Calculated properties

orthorhombic Ca2Pd5Au5 (Pmmm, no. 47) was studied in r2SCAN, where its volume equals 19 Å³/atom.
Within HSE06, FeGaF6 (R-3) is found to have a computed least direct gap of 5.28 eV.
Within r2SCAN, ScGaS3 (Pnma) is found to have an energy above hull of 3 meV/atom, a cohesive energy of 4.65 eV/atom and a density of 3.03 g/cm³.
orthorhombic VNiRuPt (Pmmm, no. 47) was studied in r2SCAN, where its mean Bader basin volume (V) equals 9.0 Å³, its mean Bader basin volume (Ni) equals 10.8 Å³, its mean Bader basin volume (Ru) equals 15.1 Å³ and its mean Bader basin volume (Pt) equals 17.6 Å³.
Within r2SCAN+rVV10, K3NaTh2Se6 (C2/m) is found to have an energy above hull of 35 meV/atom, a cohesive energy of 4.53 eV/atom, a density of 4.86 g/cm³ and a formation energy with spin-orbit coupling of -1.793 eV/atom.
monoclinic Ba3YPtRuO9 (C2/m, no. 12) was studied in HSE06, where its computed least direct gap equals 1.68 eV.
hexagonal NbMnAs (P-62m, no. 189) was studied in r2SCAN, where its log moment slope with log volume equals 1.33 and its hydrostatic bulk modulus equals 149 GPa.
cubic Na6Au7Cd16 (Fm-3m, no. 225) was studied in r2SCAN, where its states at the Fermi level per eV per atom of its element (Au 5d) equals 0.053 and its states at the Fermi level per eV per atom of its element (Cd 4d) equals 0.005.
tetragonal CaYSi4 (I-4m2, no. 119) was studied in r2SCAN, where its formation energy equals -0.5 eV/atom.
Within r2SCAN, the 119Sn Mössbauer spectrum of monoclinic Mn3Sn3Te2O16 (Cm, no. 8) is found to have a mean isomer shift against CaSnO3 or SnO2 of 0.25 mm/s.
Within r2SCAN, orthorhombic VPd5Pt6 (Cmmm, no. 65) is found to have a permittivity at 633 nm (ε1) of -25 and a permittivity at 633 nm (ε2) of 29.
CaS (P63/mmc) was studied in r2SCAN, where its nearest neighbours (Ca–S) equals 2.86 Å.
tetragonal La2NiPd3Ga4 (P-4m2, no. 115) was studied in r2SCAN, where its quadrupole coupling size (Ni) equals 7.24 MHz and its highest NQR line (Ni) equals 3.62 MHz.
orthorhombic CsKPdTe2 (Imm2, no. 44) was studied in r2SCAN+rVV10 shifted to the HSE06 gap, where its refractive index at long wavelengths equals 2.59, its electronic permittivity equals 6.73, its refractive index at 589 nm equals 3.45, its birefringence at long wavelengths equals 0.899, its birefringence at 589 nm equals 2.201 and its onset of direct absorption at 1 per μm equals 2.14 eV.
monoclinic La6MgRu2 (C2/m, no. 12) was studied in r2SCAN, where its unscreened plasma energy of free electrons equals 2.25 eV, its least unscreened plasma energy over polarisations equals 1.92 eV, its lowest plasmon equals 12.01 eV, its sunlight absorbed by an opaque piece equals 41 %, its daylight through a 10 nm film equals 21 % and its width of hyperbolic range equals 0.00 eV.
orthorhombic Zn3WN4 (Pmn2_1, no. 31) was studied in HSE06, where its computed band gap equals 3.9 eV. Experimentally, it has a band gap of 4.0 eV (powder, diffuse reflectance).